compound & symmetry & case & lab value & functional & result \\
\hline
tetragonal magnesium cadmium tin phosphide MgCdSn$_2$P$_4$ & I$\bar{4}$ & - & - & r2SCAN & phonon thermal conductivity κ$_{ph}$ in the direction where it is highest, from the Boltzmann equation with r2SCAN at room temperature 15.65 W m-1 K-1 \\
Zn3SeS2 & Cc & - & - & r2SCAN & phonon thermal conductivity κ$_{ph}$ in the direction where it is highest, from the Boltzmann equation with r2SCAN at room temperature 19.35 W m-1 K-1; increase in κ$_L$ from natural abundance to isotopically pure at room temperature in r2SCAN 5.3 % \\
coesite (silica) & - & - & - & r²SCAN+rVV10 & phonon thermal conductivity κ$_{ph}$ in the direction where it is highest, from the Boltzmann equation with r2SCAN at room temperature 10.44 W m-1 K-1 \\
orthorhombic La$_4$O$_4$SSe$_2$ & Amm2 & - & - & r2SCAN & phonon thermal conductivity κ$_{ph}$ in the direction where it is highest, from the Boltzmann equation with r2SCAN at room temperature 5.61 W m-1 K-1 \\
tetragonal zinc cyanamide & I$\bar{4}$2d & - & - & r2SCAN & phonon thermal conductivity κ$_{ph}$ in the direction where it is highest, from the Boltzmann equation with r2SCAN at room temperature 7.37 W m-1 K-1 \\
BaZn2O3 & Pna21 & temperature: 300 & - & r2SCAN & phonon thermal conductivity κ$_{ph}$ in the direction where it is highest, from the Boltzmann equation with r2SCAN at room temperature 2.55 W m-1 K-1; lattice contribution to the thermal conductivity at room temperature (directional average, single isotope per element, r2SCAN + BTE) 2.14 W m-1 K-1; 4ph scattering rate Γ$_{4ph}$ normalised by the total rate for heat-carrying modes at room temperature (BTE with r2SCAN force constants) 9.7 %; phonon mean free path at 50% cumulative lattice thermal conductivity at room temperature (BTE, r2SCAN) 18.5 nm; κ$_{lat}$ along the a axis at room temperature from the phonon Boltzmann equation in r2SCAN 1.91 W m-1 K-1; lattice thermal cond. κ$_{latt}$ ∥ b (T = 300 K, r2SCAN, Boltzmann eq.) 1.89 W m-1 K-1 \\
kawazulite (Bi$_2$SeTe$_2$) & - & temperature: 300 & thermal conductivity 1.26 W/(m K) (in the basal plane, 300 K, less the electrons' part, lattice part) & r²SCAN+rVV10 & phonon thermal conductivity κ$_{ph}$ in the direction where it is highest, from the Boltzmann equation with r2SCAN at room temperature 2.56 W m-1 K-1; lattice contribution to the thermal conductivity at room temperature (directional average, single isotope per element, r2SCAN + BTE) 1.95 W m-1 K-1; 4ph scattering rate Γ$_{4ph}$ normalised by the total rate for heat-carrying modes at room temperature (BTE with r2SCAN force constants) 8.4 %; phonon mean free path at 50% cumulative lattice thermal conductivity at room temperature (BTE, r2SCAN) 42.9 nm; κ$_{lat}$ along the a axis at room temperature from the phonon Boltzmann equation in r2SCAN 2.56 W m-1 K-1; lattice thermal cond. κ$_{latt}$ ∥ b (T = 300 K, r2SCAN, Boltzmann eq.) 2.56 W m-1 K-1 \\
orthorhombic barium tin sulfide BaSn$_2$S$_5$ & Pccn & - & - & r2SCAN & phonon thermal conductivity κ$_{ph}$ in the direction where it is highest, from the Boltzmann equation with r2SCAN at room temperature 2.04 W m-1 K-1 \\